Simulation summary

SiGe<sub>3</sub>S<sub>4</sub> in Cm | r2SCAN+D3(BJ) | ΔE<sub>f</sub> -0.39 eV atom⁻¹
niobium diphosphide in C2/m | r²SCAN | ΔE<sub>f</sub> -0.77 eV atom⁻¹
Mo-Cu-Rh-Al compound Mo<sub>10</sub>CuRhAl<sub>4</sub> in I-42m | r²SCAN | ΔE<sub>f</sub> -0.14 eV atom⁻¹
ZrIBr<sub>2</sub> in Cmcm | LDA (remark: doubtful: it includes the strain energy of another functional's geometry) | ΔE<sub>f</sub> -1.60 eV atom⁻¹
V2CuGa in P21/m | r2SCAN+D3(BJ) | ΔE<sub>f</sub> -0.13 eV atom⁻¹
LiH<sub>4</sub>AsCO<sub>3</sub> in P2<sub>1</sub>/c | SCAN+rVV10 (remark: doubtful: it includes the strain energy of another functional's geometry) | ΔE<sub>f</sub> -1.04 eV atom⁻¹
CrNi2 in I4/mmm | LDA | ΔE<sub>f</sub> -0.05 eV atom⁻¹
Fe2Ru3CoAl6 in Amm2 | MS-PBEl (remark: doubtful: it includes the strain energy of another functional's geometry) | ΔE<sub>f</sub> -0.59 eV atom⁻¹
Cd<sub>4</sub>ZnSSe<sub>4</sub> in R3m | HSE06 | ΔE<sub>f</sub> -0.78 eV atom⁻¹
Ta-Ir-Ru-Al compound Ta<sub>6</sub>Ir<sub>5</sub>Ru<sub>3</sub>Al<sub>2</sub> in I4mm | vdW-DF2 (remark: doubtful: it includes the strain energy of another functional's geometry) | ΔE<sub>f</sub> -0.54 eV atom⁻¹
yttrium orthotantalate in I4<sub>1</sub>/amd | PBEsol | ΔE<sub>f</sub> -3.22 eV atom⁻¹ [observed: YTaO4 (M' monoclinic, P2/c): formation enthalpy = -2067 kJ/mol (powder, 298 K, oxide melt solution calorimetry with literature oxide enthalpies)]
indium gallium aluminum arsenide (In<sub>3</sub>Ga<sub>2</sub>AlAs<sub>6</sub>) in C2 | PET-OMat-S (machine-learned potential) | ΔE<sub>f</sub> -0.29 eV atom⁻¹
Sr<sub>2</sub>Ag<sub>2</sub>PBi in P3m1 | N12 (remark: doubtful: it includes the strain energy of another functional's geometry) | ΔE<sub>f</sub> -0.47 eV atom⁻¹
Sr<sub>3</sub>Sn<sub>2</sub>GeF<sub>18</sub> in Immm | PBEsol | ΔE<sub>f</sub> -3.08 eV atom⁻¹
cobalt nickel silicide (CoNi<sub>2</sub>Si<sub>3</sub>) in P2<sub>1</sub>/m | PET-OMat-S (machine-learned potential) | ΔE<sub>f</sub> -0.46 eV atom⁻¹
Ru-Ir-Co compound Ru<sub>2</sub>IrCo<sub>4</sub> in R3m | optPBE-vdW (remark: doubtful: it includes the strain energy of another functional's geometry) | ΔE<sub>f</sub> 0.16 eV atom⁻¹